## GaMoO4 (I41md, No. 109)
DFT-PBEsol results
magnetic moment per atom: 0.14 Bohr magnetons per atom

## Pd8Te (I4/mmm, No. 139), (110) surface, 11.7 Å film
DFT-r2SCAN results
work function: 4.92 eV

## NbTiCN (I41md, No. 109)
r²SCAN+SOC results
remark: doubtful: it includes the strain energy of another functional's geometry
ΔEf: -1.26 eV/atom

## Al3Pt2 (P-3m1, No. 164), iron dopant on an aluminum site (Fe_{Al}) (6-fold site), 1 in 18
PET-OMat-S (machine-learned potential) results
substitution energy E_sub: 1.93 eV

## TaHf3S2Se6 (P2/m, No. 10), 2D sheet, 1 layer
BEEF-vdW results
work function: 5.20 eV

## AcScO3 (Imma), neutral O vacancy (4-fold site), 30-atom cell, from the pure elements
DFT-HSE06 results
defect formation energy: 6.54 eV

## BiSb3Se2Te4 (Pm)
r²SCAN+D3(BJ) results
remark: doubtful: the gap is so narrow that the bands may be inverted
directionally averaged hole effective mass (harmonic mean): 0.114 m_e

## VTiN2 (P4/mmm, No. 123)
DFT-r2SCAN results
bulk elastic modulus: 314 GPa

## α-FeSi2
DFT-r2SCAN results
volume per atom: 12.2 Å³/atom
lab value: volume 12.47 Å³/atom (diffraction)

## SnTiZr (P-62m, No. 189)
BLYP results
remark: doubtful: it includes the strain energy of another functional's geometry
ΔEf: -0.26 eV/atom

## ordered Hf0.5Zr0.5Ga (I41md, No. 109), (110) surface, 6.8 Å film
DFT-PBEsol results
D(E) averaged from about 0.2 eV below to about 0.2 eV above EF: 0.880 states/eV per atom

## TaW3SSe7 (P3m1), neutral Ta-on-W antisite (site 1 of 3), 36-atom cell, from the pure elements
vdW-DF3-opt1 results
remark: doubtful: it includes the strain energy of another functional's geometry
defect formation energy: -0.68 eV